Calculated properties

Q: What does r²SCAN+rVV10 give for HfSiO4 (P63mc) (on the lattice of TiSiO4)?
A: The theoretical E$_g$ (direct) is 5.270 eV.

Q: What does HSEsol give for Hf3 N4 (R-3m)?
A: The theoretical E$_g$ (direct) is 2.444 eV.
In experiments on Hf3 N4 (I-43d), the band gap is 1.8 eV (at an unstated temperature, by x-ray absorption and emission).

Task: estimate the HSE06 result for scheelite-type CaMoO$_4$ (-1% isotropic strain within the (001) plane).
Answer: theoretical E$_g$ (direct) 4.887 eV
Experiment gives unstrained CaMoO4 (I41/a) a band gap of 4.76 eV (single crystal, optical absorption edge).

Task: estimate the PBEsol result for Ba2 Cl2 Te1 (P-3m1).
Answer: theoretical E$_g$ (direct) 3.116 eV

Q: What does MN12-SX give for B1 C1 K1 (P-6m2)?
A: The theoretical E$_g$ (direct) is 1.546 eV.

Task: estimate the HSE06 result for Cs1 K1 Na2 Te2 (P4mm) (-1.2% isotropic strain within the (110) plane).
Answer: theoretical E$_g$ (direct) 2.763 eV, energy relative to the unstrained structure 1.112 meV per atom and ⟨σ$_∥$⟩ (tension positive) -0.397 GPa

Q: What does r²SCAN+D4 give for Li1 Na1 O4 Si1 Sr1 (I-4) (-3% equibiaxial strain in (001), other strain components zero)?
A: The theoretical E$_g$ (direct) is 6.221 eV.

Q: What does HSE06 give for PbCaF4 (P4/mmm)?
A: The theoretical E$_g$ (direct) is 6.121 eV.

Q: What does HSE06 give for As1 P1 Sn1 Zn1 (I2$_1$2$_1$2$_1$)?
A: The theoretical E$_g$ (direct) is 1.151 eV.

Q: What does HSE06 give for Al2 As2 In1 N1 (I-4m2) (+3% equibiaxial strain in (001), other strain components zero)?
A: The theoretical E$_g$ (direct) is 0.401 eV.

Q: What does B3LYP give for δ-TaNO (+1.5% isotropic strain within the (001) plane)?
A: The theoretical E$_g$ (direct) is 2.880 eV.
As measured, unstrained TaNO (C2/m) has a smallest direct gap of 2.59 eV (powder, optical).

Q: What does DSH give for Cs1 F6 Li1 Ti1 (P312)?
A: The theoretical E$_g$ (direct) is 11.28 eV.

Task: estimate the HISS result for B3 In1 Sb4 (Cm) (remark: doubtful).
Answer: theoretical E$_g$ (direct) 0.397 eV

Task: estimate the HSE12s result for antiperovskite Sr3NSb (Pm-3m).
Answer: theoretical E$_g$ (direct) 0.965 eV
As measured, Sr3NSb (Pm-3m) has a band gap of 1.15 eV (powder, diffuse reflectance).

Task: estimate the HSE06 result for NiAs-type MgSe (P63/mmc) (+1.5% biaxial strain in the (0001) plane).
Answer: theoretical E$_g$ (direct) 3.199 eV, energy relative to the unstrained structure 4.409 meV per atom and ⟨σ$_∥$⟩ (tension positive) 2.212 GPa
In experiments on unstrained MgSe (zinc blende, F-43m), the band gap is 4.05 eV (300 K).

Q: What does evGW0@r²SCAN give for HfPbGe2O8 (Pmmm) (on the lattice of HfSnGe2O8)?
A: The theoretical E$_g$ (direct) is 2.514 eV.

Q: What does LMBJ give for ScSbO4 (Cmmm)?
A: The theoretical E$_g$ (direct) is 3.430 eV.

Task: estimate the PBEsol result for As4 Be1 Cd1 Si2 (I-4).
Answer: theoretical E$_g$ (direct) 1.157 eV

Q: What does HSE06 give for Ag2 Se2 Sr1 (P-3m1)?
A: The theoretical E$_g$ (direct) is 1.456 eV, the direction-averaged hole mass m$_h$ (harmonic mean) is 0.312 m_e, the modulus of rigidity (Hill average) is 21.07 GPa, the VRH Young's modulus is 55.38 GPa, the C$_{11}$ is 83.50 GPa and the C$_{12}$ is 34.43 GPa.

Q: What does r²SCANh give for Ag1 B1 Hg2 Te4 (I-4)?
A: The theoretical E$_g$ (direct) is 0.504 eV.

Task: estimate the HSE06 result for Ba1 Mg2 O8 Sb2 (R-3).
Answer: theoretical E$_g$ (direct) 3.998 eV

Q: What does HSE06 give for B1 N1 (F-43m) (-1% isotropic strain within the (111) plane)?
A: The theoretical E$_g$ (direct) is 10.46 eV.
Measurements on B1 N1 (hexagonal (h-B1 N1), P63/mmc) find a smallest direct gap of 6.4 eV (film, 300 K, photocurrent spectroscopy).

Q: What does r²SCAN give for Au1 Br2 Cl4 Fr2 Sc1 (I4/mmm)?
A: The theoretical E$_g$ (direct) is 2.919 eV.

Q: What does PBEsol give for O8 Sn3 Zr1 (Pmmm)?
A: The theoretical E$_g$ (direct) is 1.498 eV.